Calculations on CdY<sub>2</sub>S<sub>4</sub> thiospinel (under an applied pressure of 1 GPa) with r2SCAN yield a cell parameter a of 11.20 Å, a density ρ of 3.961 g/cc, a mean NN distance of 2.602 Å, a shortest Y nearest-neighbour distance of 2.727 Å, a first-shell Y bond distance (max.) of 2.727 Å and a volumetric strain of -1.406 %. When CdY2S4 (spinel, Fd-3m) at ambient pressure is measured, a = 11.172 Å and the density is 3.94 g/cm³ (X-ray density).
Calculations on Nb<sub>2</sub>NiRbO<sub>7</sub> (space group #26) with PBE+U yield a cell parameter a of 10.96 Å, a unit-cell edge length b of 5.261 Å and a length of lattice vector c of 5.419 Å.
With PBEsol, we obtain for ZnHg<sub>2</sub>STe<sub>2</sub> (space group #44) a cell parameter a of 4.316 Å, a unit-cell edge length b of 4.385 Å, a length of lattice vector c of 18.40 Å, a density ρ of 7.190 g/cc and a mean NN distance of 2.608 Å.
Calculations on AlGa<sub>2</sub>P<sub>3</sub> (space group #156) (-1% [0001] uniaxial strain) with PBEsol yield a cell parameter a of 3.861 Å, a length of lattice vector c of 9.341 Å, a density ρ of 3.572 g/cc, a mean NN distance of 2.348 Å, a shortest Al nearest-neighbour distance of 2.354 Å and a first-shell Al bond distance (max.) of 2.358 Å.
With PBE, we obtain for WGeSi (space group Cm) (-1% biaxial strain in the (001) plane) a cell parameter a of 12.63 Å, a unit-cell edge length b of 3.255 Å, a length of lattice vector c of 8.064 Å, a density ρ of 10.99 g/cc, a mean NN distance of 2.618 Å and a shortest W nearest-neighbour distance of 2.590 Å.
Calculations on ZrTiS2Se2 (space group Pm) (+1.2% biaxial strain in the (100) plane) with PBE+D3(BJ) yield a cell parameter a of 5.747 Å, a unit-cell edge length b of 3.598 Å, a length of lattice vector c of 6.234 Å, a density ρ of 4.652 g/cc, a mean NN distance of 2.502 Å and a shortest Se nearest-neighbour distance of 2.575 Å.
With PBEsol, we obtain for lonsdaleite Si a cell parameter a of 3.827 Å, a length of lattice vector c of 6.324 Å, a density ρ of 2.325 g/cc and a mean NN distance of 2.349 Å. When it is measured, a = 3.8, c = 6.28 Å (δ-Si, α-La type, decompressed from β-Si). When Si (cubic, Fd-3m) is measured, the density is 2.33 g/cm³ (298 K).
Calculations on HfSn<sub>3</sub>F<sub>10</sub> (space group #47) (under an applied pressure of 9 GPa) with PBE yield a cell parameter a of 3.679 Å, a unit-cell edge length b of 6.559 Å, a length of lattice vector c of 7.396 Å, a density ρ of 6.742 g/cc, a mean NN distance of 2.278 Å and a shortest Hf nearest-neighbour distance of 2.053 Å.
Calculations on wurtzite InN (space group #186) (biaxial ε<sub>∥</sub> = +0.8%, (0001) plane) with LDA yield a cell parameter a of 3.526 Å, a length of lattice vector c of 5.618 Å, a density ρ of 7.071 g/cc, a mean NN distance of 2.141 Å, a shortest N nearest-neighbour distance of 2.141 Å and a first-shell N bond distance (max.) of 2.146 Å. When unstrained InN (hexagonal, P63mc) is measured, a = 3.533, c = 5.693 Å. When unstrained InN (wurtzite, P63mc) is measured, the density is 6.88 g/cm³ (300 K).
Calculations on GeSiO<sub>4</sub> (space group #12) with PBEsol yield a cell parameter a of 8.617 Å, a unit-cell edge length b of 5.568 Å, a length of lattice vector c of 8.644 Å, a density ρ of 5.277 g/cc, a mean NN distance of 1.807 Å and a ∠(a, c) of the conventional cell of 90.19 degrees.
With PBEsol, we obtain for LiNbO3-type SnZnO<sub>3</sub> a cell parameter a of 5.286 Å, a length of lattice vector c of 14.03 Å, a density ρ of 6.812 g/cc and a mean NN distance of 2.010 Å. In the lab, it shows a = 5.262, c = 14.003 Å (powder).
Calculations on Rb3Cl2Br (space group P-6m2) (+1.2% uniaxial strain along [0001]) with PBE yield a cell parameter a of 4.654 Å, a length of lattice vector c of 12.67 Å, a density ρ of 2.847 g/cc, a mean NN distance of 3.397 Å, a shortest Br nearest-neighbour distance of 3.476 Å and a first-shell Br bond distance (max.) of 3.476 Å.
Calculations on Sn<sub>2</sub>PbCaO<sub>6</sub> (space group #38) (under an applied pressure of 4 GPa) with PBE yield a cell parameter a of 4.127 Å, a unit-cell edge length b of 8.018 Å, a length of lattice vector c of 8.018 Å, a density ρ of 7.268 g/cc, a mean NN distance of 2.148 Å and a shortest Pb nearest-neighbour distance of 2.503 Å.
With PBE, we obtain for Ta2O5 (space group Pmmn) a cell parameter a of 3.870 Å, a unit-cell edge length b of 13.13 Å, a length of lattice vector c of 3.905 Å, a density ρ of 7.398 g/cc, a mean NN distance of 1.923 Å and a shortest O nearest-neighbour distance of 1.884 Å. In experiments on Ta2O5 (α, orthorhombic (low)), the density is 8.3 g/cm³.
With PBE, we obtain for Ni<sub>2</sub>PtCo<sub>2</sub>Fe<sub>5</sub> (space group #123) (under an applied pressure of 6 GPa) a cell parameter a of 2.947 Å, a length of lattice vector c of 13.44 Å, a density ρ of 10.09 g/cc, a mean NN distance of 2.456 Å and a mean distance d<sub>avg</sub> of the 14 nearest atoms from the Pt site of 2.752 Å.
Calculations on CrRuCN (space group #186) with r2SCAN yield a cell parameter a of 2.800 Å, a length of lattice vector c of 10.81 Å, a density ρ of 8.101 g/cc and a mean NN distance of 1.989 Å.